DFT results

According to rev-vdW-DF2, Ga5H9 in I4mm (remark: doubtful) has an a-axis length of 8.673 Å and a lattice constant c of 6.110 Å.
According to r2SCAN meta-GGA, W2RuPt in Pmmm has a bulk modulus B of 316 GPa.
According to r2SCAN meta-GGA, ZrPdGe in Pnma has an a-axis length of 6.706 Å, a lattice parameter b of 3.964 Å, a lattice constant c of 7.735 Å, a density of 8.731 g/cm3, a mean nearest-neighbour distance of 2.623 Å and a minimum nearest-neighbour distance for Pd of 2.544 Å. Experiment gives it a = 6.677, b = 3.954, c = 7.702 Å (quoted from experiment, on the paper's own axes).
According to r²SCAN+D3(BJ), C5H6N2O5 in P-1 (under 2 GPa pressure) has a mean atomic volume of 8.1 Å^3/atom. Experiment gives C5H6N2O5 (P-1) at ambient pressure a volume of 9.51 Å³/atom (298 K, diffraction).
At the optPBE-vdW level, FeCoPt5 in R3m (+1% uniaxial strain along [0001]) shows a computed electronic band gap of 0.00 eV.
According to HSE06 hybrid DFT, Ni2CuIn5 in Imm2 has a computed electronic band gap of 0.00 eV.
At the r2SCAN meta-GGA level, Rb2BaIrO4 in P-4m2 shows a total magnetic moment per atom of 0.00 μB per atom.
According to v2-sregTM, hexagonal Ta2N in P-31m ((0001) biaxial strain, ε∥ = +1.5%, ε⊥ = 0) has a computed electronic band gap of 0.00 eV. When unstrained Ta2N (hexagonal, P63/mmc) is measured, the band gap is 0 eV (metallic, no gap).
At the DFT (PBEsol) level, MnCu4Hg5 in P4/mmm (-1.2% (001) biaxial strain) shows an electronic density of states near the Fermi level (within about 0.2 eV) of 0.385 states/eV per atom, a spin polarization ratio near the Fermi energy of -23.71 %, a maximum local spin moment of 3.670 Bohr magnetons and an average in-plane stress (tensile positive) of -0.750 GPa.
At the DFT (PBEsol) level, Pt3O8 in R-3 shows a mean atomic volume of 10.5 Å^3/atom.
At the r²SCAN+D3(BJ) level, Pt5SSe8Te in P3m1 ((0001) biaxial strain, ε∥ = +2.25%, ε⊥ = 0) shows an electronic density of states near the Fermi level (within about 0.4 eV) of 0.254 states/eV per atom, a strain energy of 14.91 meV/atom and an average in-plane stress (tensile positive) of 4.843 GPa.
According to rVV10, β-SnSe in Cmcm ((001) biaxial strain, ε∥ = +3%, ε⊥ = 0) has an electron effective mass m* of 0.11 m0.
At the GW (G0W0@HSE06) level, C3H5AuClN in P2_1/m (under 2 GPa pressure) shows a computed lowest direct bandgap of 5.687 eV.
At the DFT (PBEsol) level, Co4N in Pm-3m (under 16 GPa pressure) shows an electronic density of states near the Fermi level (within about 0.2 eV) of 1.319 states/eV per atom, a spin polarization ratio near the Fermi energy of -73.83 % and a maximum local spin moment of 1.868 Bohr magnetons. In the lab, Co4N (Pm-3m) shows an ordered moment of 1.43 μB (film, for Co, 300 K, XMCD).
At the HSE06+BSE level, GeTiO3 in P4mm (under 8 GPa pressure) shows an EB of the lowest-lying direct exciton of 0.376 eV and a refractive index at 589 nm including excitonic effects of 2.655.
At the r2SCAN meta-GGA level, BaCaPd2Si2 in P4mm shows a mean atomic volume of 23.5 Å^3/atom.
At the HSE06 hybrid DFT level, Cu2HgGeSeTe3 in Cm (lattice fixed to that of Cu2HgGeSTe3) (remark: doubtful) shows a computed lowest direct bandgap of 0.516 eV.
At the WC level, CsTiSe2 in C2/c (-3% (100) biaxial strain) shows a maximum local spin moment of 1.037 Bohr magnetons.
At the DFT (PBEsol) level, NdCuO3 in Pm-3m shows an electronic density of states near the Fermi level (within about 0.2 eV) of 1.752 states/eV per atom, a spin polarization ratio near the Fermi energy of 87.82 % and a maximum local spin moment of 2.837 Bohr magnetons.
According to BEEF-vdW, Ag4Pt in R-3m has an electronic density of states near the Fermi level (within about 0.2 eV) of 0.339 states/eV per atom.
At the r2SCAN meta-GGA level, MgLa2SiO6 in R-3 (-1.2% biaxial strain in the (0001) plane) shows a mean atomic volume of 10.8 Å^3/atom.
At the PET-OMat-S (machine-learned potential) level, MoSbF6 in P-3 (remark: not the ground state) shows a transverse acoustic velocity vT in polycrystalline form of 1.987 km/s and a Debye temperature ΘD from the average sound velocity of 245.1 K.
According to MACE-MPA-0 (machine-learned potential), Co2Pt2Cu3 in C2/m (+1.5% biaxial strain in the (001) plane) has a mean atomic volume of 13.2 Å^3/atom.
According to PBEsol+DMFT, PrVOSe2 in C2/m (-1% (001) biaxial strain) has a largest lasting magnetic moment of any d shell in the paramagnetic regime of 2.130 Bohr magnetons and an instantaneous d-shell moment (maximum over sites) of 2.513 Bohr magnetons.
According to DFT (PBEsol), Li2MgSnS4 in I-4 has a computed electronic band gap of 2.44 eV.
At the HSE06 hybrid DFT level, Y2ZrO2 in I4/mmm shows a computed electronic band gap of 0.00 eV.
According to DFT (PBEsol), Ti6InGaN2 in P4/mmm has a mean atomic volume of 13.9 Å^3/atom.
According to MS-PBEl, Ni12AlP3 in P4/mmm has an electronic density of states near the Fermi level (within about 0.4 eV) of 0.765 states/eV per atom.
According to DFT (PBEsol), Cr5Ir in P4/mmm (at 2 GPa) has a mean atomic volume of 11.6 Å^3/atom.
At the HSE06 hybrid DFT level, Mo3Ru3AgAl in Pmm2 shows a mean atomic volume of 14.7 Å^3/atom.
According to r2SCAN meta-GGA, V2AlC MAX phase (-1.6% (11-20) biaxial strain) has a mean atomic volume of 11.6 Å^3/atom.
At the N12-SX level, CaZnSi in P6_3/mmc (-2.25% (0001) biaxial strain) shows an electronic density of states near the Fermi level (within about 0.2 eV) of 0.177 states/eV per atom.